First-principles data

Q: What does r2SCAN meta-GGA give for the scandium aluminum nitride Sc6AlN7 (space group I4/mmm)?
A: The volume per atom is 11.1 Å^3/atom.

Task: estimate the PET-MAD-S 1.6+D3(BJ) (machine-learned potential) result for Si2SSe3 (space group Cm).
Answer: volume per atom 27.3 Å^3/atom

Task: estimate the PET-OMat-S (machine-learned potential) result for Ni3Au4 (space group I4/mmm) (-2.4% uniaxial strain along [100]).
Answer: volume per atom 14.8 Å^3/atom

Task: estimate the BEEF-vdW result for MnNiSn4 (space group P4/mmm) (remark: not the ground state).
Answer: volume per atom 22.3 Å^3/atom

Task: estimate the r2SCAN+D3(BJ) result for Se2 Te4 V3 (space group P3m1).
Answer: volume per atom 24.5 Å^3/atom

Task: estimate the DFT (PBEsol) result for cubic SrNbO3 (+1% biaxial strain parallel to (001)).
Answer: volume per atom 13.2 Å^3/atom
Measurements on unstrained SrNbO3 (Pnma) find a volume of 13.07 Å³/atom (diffraction).

Task: estimate the SCAN result for the lanthanum copper germanide LaCuGe (space group P-6m2).
Answer: volume per atom 21.6 Å^3/atom

Q: What does DFT (PBEsol) give for GeSi3 (space group Pmmn)?
A: The volume per atom is 20.8 Å^3/atom.